Q: What does r2SCAN+D4 give for C16H11IS (P1)?
A: The mean electron effective mass is 3.24 m_e.

Task: estimate the MACE-MPA-0 (machine-learned potential) result for Hf6PtAl2 (P-62m).
Answer: volume 20.0 Å³/atom

Task: estimate the DFT-r2SCAN result for LaSeO (Cmce).
Answer: mean electron effective mass 0.49 m_e

Q: What does r2SCANh give for Sc4Se3Te3 (R-3m)?
A: The calculated band gap is 1.09 eV.

Task: estimate the DFT-PBEsol result for BaIn6Pb2 (P4/mmm) (remark: without LO-TO splitting).
Answer: highest zone-center phonon frequency 112 cm-1

Task: estimate the LAK result for FeIr2Ga (Fm-3m) (at 6 GPa).
Answer: volume 13.8 Å³/atom

Task: estimate the DFT-HSE06 result for Nb2RuTi3 (P63/mmc).
Answer: elastic constant C33 299.1 GPa, elastic constant C44 69.52 GPa, Poisson's ratio (Hill average) 0.304, longitudinal speed of sound in a polycrystal 6.227 km/s, transverse speed of sound in a polycrystal 3.301 km/s and elastic Debye temperature 430.8 K

Q: What does DFT-r2SCAN give for UNiCu4 (F-43m)?
A: The shear modulus (Hill average) is 66.94 GPa, the Young's modulus (Hill average) is 176.8 GPa, the elastic constant C11 is 250.4 GPa, the elastic constant C12 is 121.2 GPa and the elastic constant C44 is 68.54 GPa.

Q: What does DFT-HSE06 give for MoO3 (P6/mmm)?
A: The volume is 10.3 Å³/atom.
In experiments on MoO3 (Pnma), the volume is 12.69 Å³/atom (diffraction).

Q: What does LAK give for Cu2InSn (Cmmm)?
A: The density of states within about 0.2 eV of the Fermi level is 0.306 states/eV per atom and the mean Fermi velocity is 11.14 10⁵ m/s.

Q: What does r2SCAN+rVV10 give for SnGeSSe (P2_1/m) (-2% biaxial strain in the (001) plane)?
A: The calculated band gap is 0.51 eV.

Q: What does r2SCAN+SOC give for Co2TiSi2 (I4/mmm)?
A: The density of states within about 0.2 eV of the Fermi level is 0.487 states/eV per atom.

Q: What does DFT-r2SCAN give for Zr4MoN5 (R-3m)?
A: The lattice constant a is 3.233 Å, the lattice constant c is 38.68 Å, the density is 7.556 g/cm³ and the mean distance to the nearest neighbour is 2.257 Å.

Task: estimate the DFT-HSE06 result for Ga3Al5P7As (R3m).
Answer: volume 20.7 Å³/atom

Q: What does HSE06+D3 give for C4H10Cl2N10Zn (C2/c) (+2.4% biaxial strain in the (001) plane)?
A: The calculated band gap is 5.73 eV.

Task: estimate the DFT-HSE06 result for Y3Ir (Cmcm).
Answer: density of states within about 0.2 eV of the Fermi level 0.747 states/eV per atom

Q: What does r2SCAN-L give for TiAg (Pm-3m) (on the lattice of TiRu)?
A: The density of states within about 0.2 eV of the Fermi level is 0.687 states/eV per atom, the mean Fermi velocity is 3.504 10⁵ m/s, the spin polarisation near the Fermi level is -4.41 % and the largest spin moment on one atom is 0.751 μB.

Task: estimate the DFT-PBEsol result for Mg4ZnSeTe4 (Cm) (+0.75% biaxial strain in the (001) plane) (remark: doubtful).
Answer: hole mass (harmonic mean over directions) 0.402 m_e

Q: What does DFT-PBEsol give for B2 ZnY (Pm-3m) (remark: without LO-TO splitting)?
A: The highest zone-center phonon frequency is 148 cm-1.

Task: estimate the r2SCAN+D3(BJ) result for C2H5N7O4 (P21/c) (at 1 GPa).
Answer: calculated smallest direct gap 2.488 eV

Q: What does DFT-HSE06 give for BaZn2Si2O7 (Cmcm) (+4.5% shear strain between [100] and [001])?
A: The onset of strong absorption (10 per μm) is 6.849 eV, the reflectance at 589 nm is 6.035 %, the refractive index at 589 nm is 1.651, the extinction coefficient at 589 nm is 0.000, the refractive index at 193 nm is 1.898 and the extinction coefficient at 193 nm is 0.102.

Q: What does MACE-MPA-0 (machine-learned potential) give for CuFeNi4 (Pmmm)?
A: The volume is 11.3 Å³/atom.

Task: estimate the MACE-MPA-0 (machine-learned potential) result for HgCd3S3Te (P3m1).
Answer: volume 29.0 Å³/atom

Q: What does PET-MAD-S 1.6 (machine-learned potential) give for Zr5Cd2C3 (R-3m)?
A: The shear modulus (Hill average) is 44.46 GPa, the Young's modulus (Hill average) is 117.9 GPa, the elastic constant C11 is 228.9 GPa, the elastic constant C12 is 70.26 GPa, the elastic constant C13 is 55.46 GPa and the elastic constant C33 is 199.0 GPa.